First-principles data

- amorphous oxide with a metal composition of In:Ga:Zn = 4:1:1, H atom (neighbours Zn at 1.70 Å (which has 4 O); nearest O at 2.25 and 2.33 Å) with the most spin in its sphere at interstitial H (charge 0; as H on metal; nearest metals Zn at 1.7 Å, In at 2.5 Å, In at 2.7 Å, Zn at 2.9 Å and In at 3.1 Å): r²SCAN (remark: a learned potential made the glass; the structure isn't a minimum in HSE06; this form is never the stable one in HSE06) l = 0 component of the spin population in the atom's PAW augmentation sphere 0.235 electrons
- the gas-phase dissociation BCl(NMe2)⁺ → B(NMe2)⁺ + Cl: ωB97M-V//ωB97X-D3(BJ) (remark: not checked against measurements) D(0 K) 5.80 eV
- rock-salt lanthanum monotelluride: PBEsol (remark: without dispersion, so weakly bound layers or chains may lie too far apart) a 6.392 Å; vs lab value: a = 6.436 Å (diffraction)
- W-site Zr in free-standing 2H-WS<sub>2</sub> single layer: HSE06 (remark: depends on the cell's size; such values missed their lab check) (+1/0) defect level above the top of the valence band -0.10 eV, (+1/0) defect level below the bottom of the conduction band 2.47 eV, ε(+1/0) vs. vacuum -6.22 eV
- α-cristobalite SiO2(101) with 4.9 single silanols per nm², band of the antisymmetric N-H stretch of NH2 bonded to Mo (one mode per cell) at the reacting site after the step O-MoCl4* + NH3 → O-MoCl3(NH2)* + HCl (earlier: MoCl5 binds at O-H and loses Cl as HCl), 1.6 nm² cell: r2SCAN+rVV10 (remark: the product may have lower forms) bond length averaged over the stretching bonds 1.016 Å, bond-parallel Cartesian force constant k<sub>∥</sub> between the two bonded atoms 40.8 eV/Å²
- fluorinated rutile SnO2(110), with 9.3 F per nm², reaction SnH* + F* + H2(g) → SnH2* + HF(g) at a top Sn atom (originally bonded to 5 O and 1 F), 1.29 nm² cell: RPBE//r2SCAN+rVV10 (remark: not checked against measurements; a state may be metastable; sensitive to the slab's thickness) ligand-uptake reaction energy 1.95 eV
- amorphous InGaZnO<sub>4</sub> (a-InGaZnO<sub>4</sub>), Zn atom (bonded to 4 O; 3.78 Å from the defect) at interstitial H (charge +1; as a hydroxyl; nearest metals Zn at 2.2 Å, In at 2.6 Å, Ga at 2.7 Å, In at 2.8 Å and Ga at 2.9 Å): r²SCAN (remark: such values missed their lab check; a learned potential made the glass) nuclear quadrupole coupling constant C_Q of ⁶⁷Zn -13.0 MHz, EFG asymmetry parameter η 0.20
- the gas-phase dissociation GaMe2(hfac) → GaMe2 + hfac, hfac: hexafluoroacetylacetonato: ωB97M-V//ωB97X-D3(BJ) (remark: not checked against measurements) BDE(0 K) 4.88 eV
- sapphire (alumina), Sb-on-Al substitution, charge -1, spin 1/2, about C3 symmetry, nucleus: Al with 6 O at 1.85 to 2.00 Å, 4.63 Å from the atom with the most spin, mean of 3 alike: HSE06 (remark: the isotropic part lacks core polarization) isotropic ²⁷Al HFCC 5.47 MHz, ²⁷Al anisotropic hyperfine constant b (A∥ = a + 2b) 0.54 MHz
- decomposition of adsorbed CHNC(CH<sub>3</sub>)NC to adsorbed CH<sub>3</sub>C(N)NC and adsorbed CH on the Ir(111) surface: harmonic transition-state theory on optB88-vdW//rev-vdW-DF2 (remark: the same calculation in rev-vdW-DF2 missed its lab check on barriers) 200 °C forward rate constant, log10(k/s⁻¹) -1.8, 300 °C forward rate constant, log10(k/s⁻¹) 0.9, 400 °C forward rate constant, log10(k/s⁻¹) 2.8, log₁₀(k_−1/s⁻¹), reverse step, per site with θ = 1 for each reacting adsorbate, T = 300 °C 1.1
- an isolated pair of neutral Cr and Sn atoms, lowest electronic state found, relative to the separate atoms: scalar-relativistic MP2 (remark: not checked against measurements) V(r = 0.3 Å) 7756.1 eV, V(r = 0.35 Å) 5225.0 eV, V(r = 0.4 Å) 3656.0 eV, V(r = 0.45 Å) 2647.3 eV, V(r = 0.5 Å) 1956.7 eV, V(r = 0.6 Å) 1060.8 eV
- gas-phase reaction BH2(tBu) → BH3 + Me2C=CH2: r2SCAN-D4//PBE0-D3(BJ) (remark: the same calculation in ωB97M-V missed its lab check; the saddle lies below the separated products) Δ‡H at 298 K (one step) 54.8 kJ mol⁻¹
- Te-substituted anatase TiO<sub>2</sub> (4 Te on Ti sites per 8 formula units), SQS, no configurational averaging, zero-stress cell, space group: P1, axes: ideal anatase, a ≤ b, single domain, strain-clamped, 0 K: PBEsol (remark: the same calculation in r2SCAN+rVV10 missed its lab check; the anatase cell is partly reconstructed; functionals give different forms of the anatase cell; the cell is polar, so this may be a frozen ferroelectric's response) mean static dielectric constant ε<sub>0</sub> 31.6, static κ along the a axis 27.6, b-axis static dielectric constant 29.4, static permittivity parallel to the c axis 37.7
- NiSi2 [Fm-3m], Cd on Ni's site: PBEsol (remark: not checked against measurements) relaxation volume ΔV<sub>rel</sub> 21.0 Å³, dE_f/dε for biaxial strain in the (001) plane, tension positive -121 meV/%, strain derivative of the defect formation energy under uniaxial tension along [100] -35 meV/%
- β-Ga2O3 [C2/m], C on O's site, charge +3, spin 1/2, on the O site with 3 Ga at a mean 1.91 Å, about C1 symmetry, nucleus: Ga with 4 O at 1.79 to 1.95 Å, 2.59 Å from the atom with the most spin: DD-PBE0 on HSE06 geometries (remark: this charge is never the stable one) ⁶⁹Ga quadrupole coupling constant 40.3 MHz, Voronoi spin population of the atom 0.017 electrons
- gas-phase dissociation MgCl(NEt2) → MgCl + NEt2: ωB97M-V//ωB97X-D3(BJ) (remark: not checked against measurements) BDE(0 K) 3.05 eV